DFT results

compound  symmetry  method  bulk modulus [GPa]  measured
Fe7Ru  P-6m2, no. 187  DFT-PBEsol  325  -
GaAl2As3  I-4m2  DFT-PBEsol  71  -
SrPbTi2O6  Pmm2, no. 25  MACE-MPA-0 (machine-learned potential)  56  -
HgCd7S6Se2  Cm  SevenNet-l3i5+D3(BJ) (machine-learned potential)  56  -
In3GaSe2S2  P3m1  PET-MAD-S 1.6+D3(BJ) (machine-learned potential)  32  -
CuGaO2  P3m1, no. 156  MACE-MPA-0 (machine-learned potential)  39  CuGaO2 (delafossite, R-3m): bulk modulus 202 GPa (powder)
cinnabar-type CdTe  -  DFT-r2SCAN  45  CdTe (cubic ZnS type, F-43m): bulk modulus 42 GPa (mean cation polyhedral modulus, equals crystal's by symmetry)
NbMoN2  P-6m2, no. 187  PET-OMat-S (machine-learned potential)  303  -